Computed values

compound  symmetry  observed  functional  remark  result
MnP-type CrAs  -  ordered moment = 1.7 μB (for Cr, by neutron diffraction)  r²SCAN  -  Cr spin moment 2.83 μB; As spin moment 0.00 μB
monoclinic CrS  -  ordered moment = 3.4 μB (monoclinic, for Cr, neutron diffraction)  HSE06+D3  D3 may have made this false  Cr spin moment 3.34 μB
MgCr2O4  Cmcm  MgCr2O4 (I41/amd): ordered moment = 1.94 μB (for Cr, neutron diffraction)  LAK  -  Cr spin moment 2.40 μB
Sc3CrO6  R-3  -  r2SCAN+U  -  Cr spin moment 2.46 μB